Calculated properties

| compound | symmetry | system | measured | method | remark | result |
|---|---|---|---|---|---|---|
| calcium disulphide | Cmcm | - | - | TM | - | electron effective mass 0.38 m₀ |
| YLaIrZn | F-43m | - | - | LDA | - | calculated Eg 0.00 eV |
| tungsten(V) oxytribromide | C2/m | uniaxial ε_[100] = +2%, ε⊥ = 0 | - | r2SCAN | - | electronic density of states near the Fermi level (within about 0.2 eV) 0.893 states/eV per atom |
| CoNi3 | I4/mmm | - | CoNi3 (alloy, Fm-3m): ordered moment = 1.9 μB (for Co, neutron diffuse scattering) | HSE06 | doubtful: the cell isn't fully relaxed | electronic density of states near the Fermi level (within about 0.2 eV) 0.319 states/eV per atom; spin polarization near the Fermi level -34.55 %; largest single-site spin moment (m_max) 2.294 μ_B |
| WTiS2Se2 | P-6m2 | keeping the WNbS2Se2 lattice | - | LDA | - | electronic density of states near the Fermi level (within about 0.2 eV) 0.214 states/eV per atom |
| Zr3WN4 | Pmm2 | - | - | HSE06 | - | calculated Eg 0.00 eV |
| Sc2InAlN4 | Pm | +1.5% biaxial strain in the (010) plane | - | MN15 | - | calculated Eg 4.45 eV |
| Ti4RhAg | P4/mmm | - | - | r2SCAN | - | ρab (phonon-limited, 300 K) 20.85 μΩ cm; 300 K lattice-scattering resistivity along c 39.46 μΩ cm; λe-ph 0.250; electron mean free path (EMFP) at 300 K 7.344 nm |
| CaCu2S2 | P-3m1 | - | - | RPA@r2SCAN | - | E_f -1.18 eV/atom |
| TaTiMo3 | I4mm | - | - | r2SCAN | - | mean atomic volume 16.1 Å³ per atom |
| Ga3AlPAs3 | R3m | at a pressure of 6 GPa | - | PBEsol | - | mean atomic volume 20.6 Å³ per atom |
| In3GaSb4 | R3m | - | - | r2SCAN | - | E_f -0.22 eV/atom |
| Cd2YSbO6 | R3 | keeping the Cd2YBiO6 lattice | - | M05-2X | - | calculated smallest valence-to-conduction band gap at the same k-point 6.543 eV |
| Hf4PtS6Se4 | P3m1 | - | - | PET-MAD-S 1.6+D3(BJ) (machine-learned potential) | without LO-TO splitting | ω_max(Γ) 323 cm^-1 |
| CrPt2Pd | P4/mmm | - | - | MACE-MPA-0 (machine-learned potential) | - | E_f -0.22 eV/atom |
| Li2AgAsS4 | I-42m | +3% equibiaxial strain in (100) | - | r2SCAN | without LO-TO splitting | ω_max(Γ) 390 cm^-1 |
| CdHgZn2TeSe3 | Cm | - | - | r2SCAN | - | E_f -0.60 eV/atom |
| Cd6HfO8 | Fm-3m | keeping the Ca6HfO8 lattice | - | r2SCAN+D3(BJ) | - | frequency of the lowest Γ-point optical mode (negative values denote imaginary frequencies) 51.84 cm^-1; ne − no 0.000 |
| EuLiSF | P4/nmm | - | - | HSE12s | - | second-order elastic constant C44 36.72 GPa; largest single-site spin moment (m_max) 6.888 μ_B; polycrystalline Poisson's ratio ν (Hill average) 0.240; longitudinal acoustic velocity (polycrystalline average) 4.477 km/s; transverse sound velocity vt of the polycrystalline aggregate 2.619 km/s; elastic-constant Debye temperature TD 333.8 K |
| Ti3Rh2Pd | P4/mmm | - | - | SevenNet-0 (machine-learned potential) | - | bulk modulus B0 152 GPa |
| AlCoMoNi | Pmmm | - | - | SevenNet-0 (machine-learned potential) | - | Hill-averaged shear modulus GH 59.16 GPa; isotropic Young's modulus in the Voigt–Reuss–Hill (VRH) scheme 161.1 GPa; polycrystalline Poisson's ratio ν (Hill average) 0.362; longitudinal acoustic velocity (polycrystalline average) 5.913 km/s; transverse sound velocity vt of the polycrystalline aggregate 2.751 km/s; elastic-constant Debye temperature TD 394.6 K |
| Zn3InAlSe3S3 | P1 | - | - | HSE06 | - | calculated Eg 2.67 eV |
| Al2SeS | P3m1 | keeping the Ga2SeS lattice | - | BEEF-vdW | - | calculated Eg 1.68 eV |
| LiYS2 | I4_1/amd | +0.8% equibiaxial strain in (001) | - | SevenNet-l3i5 (machine-learned potential) | - | mean atomic volume 21.0 Å³ per atom |